{"compound": "K2HgF5", "space_group": "P4/mmm, No. 123", "method": "HSE06", "computed electronic band gap [eV]": 0.00}
{"compound": "VTiSiC3", "space_group": "P3m1, No. 156", "system": "under +3.6% shear between [11-20] and [1-100]", "method": "PET-OMAD-S (machine-learned potential)", "remark": "without LO-TO splitting", "highest phonon wavenumber at q = 0 (without LO–TO splitting) [1/cm]": 779}
{"compound": "Rh7Al", "space_group": "Fm-3m, No. 225", "method": "PBEsol", "computed electronic band gap [eV]": 0.00}
{"compound": "MgLi2SnSSe3", "space_group": "Cm, No. 8", "method": "HSE06", "computed electronic band gap [eV]": 2.59}
{"compound": "Ge6S2Se3Te", "space_group": "P2/m, No. 10", "method": "PBEsol", "GH [GPa]": 46.19, "E_VRH [GPa]": 112.2, "ν_VRH": 0.214, "polycrystalline longitudinal sound velocity [km s⁻¹]": 4.757, "S-wave velocity of the polycrystalline material [km s⁻¹]": 2.869, "Debye temperature derived from elastic moduli [K]": 340.6}
{"compound": "CaLa2Te3", "space_group": "P-3m1, No. 164", "system": "under +5.4% shear between [0001] and [1-100]", "method": "r2SCAN", "lowest optical phonon frequency at Γ (imaginary shown as negative) [1/cm]": 66.57}
{"compound": "magnesium metaniobate (MgNb2O6)", "space_group": "C2/m, No. 12", "method": "MACE-MPA-0 (machine-learned potential)", "GH [GPa]": 43.23, "E_VRH [GPa]": 113.5, "total-energy difference E − E_Pbcn [meV atom⁻¹]": 49.11, "ν_VRH": 0.313, "polycrystalline longitudinal sound velocity [km s⁻¹]": 6.043, "S-wave velocity of the polycrystalline material [km s⁻¹]": 3.153}
{"compound": "MgCoGe", "space_group": "P4/nmm", "system": "-0.75% biaxial strain in the (001) plane", "method": "PBEsol", "remark": "without LO-TO splitting", "highest phonon wavenumber at q = 0 (without LO–TO splitting) [1/cm]": 307}
{"compound": "Ca2Zn3Se5", "space_group": "R3m", "method": "AM05", "hole effective mass mh* harmonically averaged over directions [m_0]": 0.410}
{"compound": "Ruddlesden-Popper dibarium stannate", "space_group": "I4/mmm, No. 139", "system": "under +4.5% shear between [001] and [100]", "method": "r2SCAN", "remark": "without LO-TO splitting", "highest phonon wavenumber at q = 0 (without LO–TO splitting) [1/cm]": 605}
{"compound": "Cu2ZnGeTe4", "space_group": "I-4, No. 82", "system": "ε_[100] = -1%, uniaxial", "method": "PBEsol", "strain energy [meV atom⁻¹]": 0.330, "stress along the uniaxial loading direction (positive for tension) [GPa]": -0.405}
{"compound": "Ga3AlNAs3", "space_group": "Pm, No. 6", "method": "r²SCAN+D4", "ΔEf [eV per atom]": -0.42}
{"compound": "CuCdGaTe3", "space_group": "Cm, No. 8", "method": "r2SCAN", "S-wave velocity of the polycrystalline material [km s⁻¹]": 1.918, "Debye temperature derived from elastic moduli [K]": 205.9}
{"compound": "AgLi4NBr2", "space_group": "R-3m, No. 166", "system": "at the lattice parameters of NaLi4NBr2", "method": "r2SCAN", "remark": "doubtful", "static relative permittivity": 12.0}
{"compound": "alpha-Sr2VO4", "space_group": "I4/mmm, No. 139", "system": "+1% biaxial strain parallel to (001)", "method": "rMS-RPBEl", "DOS near EF (about ±0.2 eV) [states/eV per atom]": 0.373, "spin polarization ratio near the Fermi energy [%]": 98.97, "highest spin magnetic moment among all atomic sites [Bohr magnetons]": 1.012, "strain energy [meV atom⁻¹]": 2.243, "direction-averaged in-plane stress σip (positive for tension) [GPa]": 1.998}
{"compound": "Na2Al2S3Se", "space_group": "C2, No. 5", "method": "PBEsol", "lowest optical phonon frequency at Γ (imaginary shown as negative) [1/cm]": 78.17, "average high-frequency dielectric constant": 4.343, "isotropically averaged refractive index n(λ → ∞)": 2.084}
{"compound": "YAgSeTe", "space_group": "R-3m", "method": "PBE0+SOC", "average volume per atom [Å³ per atom]": 27.3}
{"compound": "ZnPb3O4", "space_group": "Pmm2, No. 25", "method": "HSE06", "remark": "doubtful: it includes the strain energy of another functional's geometry", "ΔEf [eV per atom]": -1.04}
{"compound": "K2Ba2BiSb", "space_group": "P-4m2, No. 115", "system": "-1.5% biaxial strain parallel to (100)", "method": "DSH", "computed Eg (direct) [eV]": 1.909}
{"compound": "In5NP4", "space_group": "R3m", "system": "-3% uniaxial strain along [0001]", "method": "GFN1-xTB (tight binding)", "average volume per atom [Å³ per atom]": 24.5}
{"compound": "MgY2Al7", "space_group": "P-4m2", "method": "LDA", "remark": "doubtful", "DOS near EF (about ±0.2 eV) [states/eV per atom]": 0.405}
{"compound": "Pd2AgS3", "space_group": "P-3m1, No. 164", "method": "HSE06", "average volume per atom [Å³ per atom]": 18.7}
{"compound": "La4Ti3O12", "space_group": "R-3, No. 148", "method": "HISS", "computed electronic band gap [eV]": 5.31, "expt.": "optical gap = 3.9 eV (at an unstated temperature, from a diffuse-reflectance Tauc plot, on a powder)"}
{"compound": "L12 Pt3Ga", "space_group": "Pm-3m", "method": "HSE06", "remark": "without LO-TO splitting", "highest phonon wavenumber at q = 0 (without LO–TO splitting) [1/cm]": 200}